{"compound": "tetragonal lanthanum tin selenide (LaSnSe)", "space_group": "P4/nmm", "method": "r2SCAN", "formation energy [eV per atom]": -1.54}
{"compound": "tetragonal intermetallic Nb5Mo", "space_group": "P4/mmm", "system": "Mn_Nb (site 1 of 3), sublattice concentration 1/20", "method": "PBEsol", "electronic density of states near the Fermi level (within about 0.4 eV) [states/eV per atom]": 1.082}
{"compound": "orthorhombic intermetallic Ba3Mg2Cd2Au4", "space_group": "Imm2", "method": "SevenNet-0 (machine-learned potential)", "atomic volume [Å^3/atom]": 28.2}
{"compound": "tetragonal intermetallic BaMn2Bi2", "space_group": "I4/mmm", "system": "(101) facet, 4.3 Å thin film", "method": "r2SCAN", "remark": "not the ground state", "magnetization M [μB/atom]": 1.96}
{"compound": "trigonal barium copper phosphide (Ba3Cu4P4)", "space_group": "P-3m1", "system": "P_i^×, vs. pure elements, 33 atoms/cell", "method": "PET-OMAD-S (machine-learned potential)", "defect formation enthalpy ΔHf [eV]": -0.09}
{"compound": "orthorhombic Cu2MgS4Si", "space_group": "Pmn2_1", "system": "Sb_Mg, sublattice concentration 1/4", "method": "r2SCAN", "length of lattice vector a [Å]": 7.670, "lattice constant b [Å]": 6.399, "cell parameter along the c axis [Å]": 6.214, "doped-site bond distance d_avg, averaged over the 4 nearest neighbours [Å]": 2.781, "relative change in volume per atom [%]": 2.289}
{"compound": "tetragonal intermetallic TaNbMoMn", "space_group": "P4mm", "method": "PET-OMat-S (machine-learned potential)", "formation energy [eV per atom]": -0.14}
{"compound": "orthorhombic francium zinc iodide (FrZnI3)", "space_group": "Cmc2_1", "system": "(010) facet, 22.1 Å thin film", "method": "PBEsol", "E_vac − E_CBM [eV]": 2.95}
{"compound": "SrI2", "space_group": "Pbca", "system": "Te substituting for I (3-fold site), 1 in 16", "method": "LDA", "remark": "doubtful: differences from other cells or methods may come from unequal k-meshes, smearings or other settings", "maximum site-projected spin moment [μ_B]": 0.337}
{"compound": "monoclinic C5Si7", "space_group": "Pm", "system": "V_Si^× (site 7 of 7), simulation box of 24 atoms", "method": "PBEsol", "electronic density of states near the Fermi level (within about 0.4 eV) [states/eV per atom]": 0.192}
{"compound": "orthorhombic lanthanum silver silicide (La2AgSi3)", "space_group": "Fmmm", "system": "V_Si^× (site 1 of 2), simulation box of 24 atoms", "method": "PBEsol", "electronic density of states near the Fermi level (within about 0.4 eV) [states/eV per atom]": 0.545}
{"compound": "La2PtSi2", "space_group": "C2/m", "system": "neutral H interstitial, 30-atom cell, from the pure elements", "method": "r2SCAN+SOC", "remark": "doubtful: it includes the strain energy of another functional's geometry", "defect formation enthalpy ΔHf [eV]": -0.69}
{"compound": "intermetallic MgZrNi2", "system": "(010) film, thickness t ≈ 10 Å (ordered-cell indices)", "method": "LDA", "electronic density of states near the Fermi level (within about 0.2 eV) [states/eV per atom]": 0.808}
{"compound": "orthorhombic intermetallic PtPd4Ag3Au", "space_group": "Imm2", "method": "r2SCAN", "atomic volume [Å^3/atom]": 16.0}
{"compound": "triclinic rubidium potassium bromide (RbK2Br3)", "space_group": "P1", "method": "r2SCAN", "K0 [GPa]": 15}
{"compound": "BaIr", "space_group": "P63/mmc", "system": "Pt substituting for Ir (site 1 of 2), 1 in 16", "method": "PBEsol", "substitution energy E_sub [eV]": -1.09}
{"compound": "intermetallic RuCuZn2", "system": "(110) film, about 8 Å thick, with palladium in place of the outermost copper", "method": "HSE06", "calculated band-gap energy [eV]": 0.00}
{"compound": "HfMoSb", "space_group": "I4/mmm", "system": "neutral Mo-on-Hf antisite, 30-atom cell, from the pure elements", "method": "HSE06", "remark": "doubtful: it includes the strain energy of another functional's geometry", "defect formation enthalpy ΔHf [eV]": 2.39}
{"compound": "tetragonal intermetallic CrCuAl", "space_group": "P4/nmm", "system": "(101) facet, 8.3 Å thin film", "method": "r2SCAN+rVV10", "calculated band-gap energy [eV]": 0.00}
{"compound": "monoclinic ordered Ge0.625Si0.375", "space_group": "Pm", "system": "Si_Ge^× (site 5 of 5), 32-atom supercell, Ge-rich conditions", "method": "TM", "remark": "doubtful: it includes the strain energy of another functional's geometry", "defect formation enthalpy ΔHf [eV]": -0.09}
{"compound": "RhCo2Ni3Al6", "space_group": "P4mm", "system": "Pd substituting for Rh, 1 in 4", "method": "BEEF-vdW", "electronic density of states near the Fermi level (within about 0.4 eV) [states/eV per atom]": 0.463, "spin polarization around the Fermi energy [%]": 0.53, "maximum site-projected spin moment [μ_B]": 0.041}
{"compound": "tetragonal intermetallic Ti4Mo3Al9", "space_group": "P4/mmm", "system": "V_Mo^× (site 2 of 2), vs. pure elements, 32 atoms/cell", "method": "HSE06", "remark": "doubtful: it includes the strain energy of another functional's geometry", "defect formation enthalpy ΔHf [eV]": 1.47}
{"compound": "rhombohedral nickel germanide (Ni3Ge2)", "space_group": "R-3m", "system": "(0001) facet, 18.3 Å thin film", "method": "PBEsol", "surface formation energy [J/m²]": 1.55}
{"compound": "BiNbO4", "space_group": "P-1", "measured": "optical gap = 3.36 eV (at an unstated temperature, by diffuse reflectance, on a polycrystal)", "method": "LDA", "calculated widest gap in the density of states around EF [eV]": 2.737, "calculated ε(lowest unoccupied) − ε(highest occupied) [eV]": 2.737}
{"compound": "Ba2Cu4Zn5", "space_group": "C2/m", "system": "(100) surface, 15.3 Å film", "method": "PBEsol", "electronic density of states near the Fermi level (within about 0.2 eV) [states/eV per atom]": 0.470}
{"compound": "orthorhombic Ag3PSe4", "space_group": "Pmn2_1", "method": "HSE12", "calculated band-gap energy [eV]": 1.76}
{"compound": "tetragonal barium ruthenium nitride (Ba2RuN2)", "space_group": "I4/mmm", "system": "Ba_i^×, simulation box of 25 atoms", "method": "r2SCAN", "maximum host-atom displacement [Å]": 0.572}
{"compound": "CoO2Pt delafossite", "system": "Re_Co, sublattice concentration 1/7", "method": "LDA", "remark": "doubtful: it includes the strain energy of another functional's geometry", "substitution energy E_sub [eV]": 2.21}
{"compound": "cotunnite hafnium dioxide", "system": "Sr_Hf, sublattice concentration 1/16", "method": "r2SCAN", "length of lattice vector a [Å]": 5.623, "lattice constant b [Å]": 3.359, "cell parameter along the c axis [Å]": 6.504, "doped-site bond distance d_avg, averaged over the 9 nearest neighbours [Å]": 2.507, "relative change in volume per atom [%]": 3.335}
{"compound": "Bi5Sb7", "space_group": "Cm", "system": "neutral Sb vacancy (site 1 of 5), 36-atom cell", "method": "PBEsol", "calculated ε(lowest unoccupied) − ε(highest occupied) [eV]": 0.000}
{"compound": "monoclinic magnesium lead selenide (MgPb7Se8)", "space_group": "C2/m", "system": "Sb_Se (site 4 of 4), x_Sb = 12.5%", "method": "HSE06", "calculated widest gap in the density of states around EF [eV]": 0.344, "calculated ε(lowest unoccupied) − ε(highest occupied) [eV]": 0.000}
{"compound": "trigonal magnesium lanthanum copper phosphide (MgLaCuP2)", "space_group": "P3m1", "system": "(11-20) facet, 4.1 Å thin film", "method": "MACE-MPA-0 (machine-learned potential)", "surface formation energy [J/m²]": 0.83}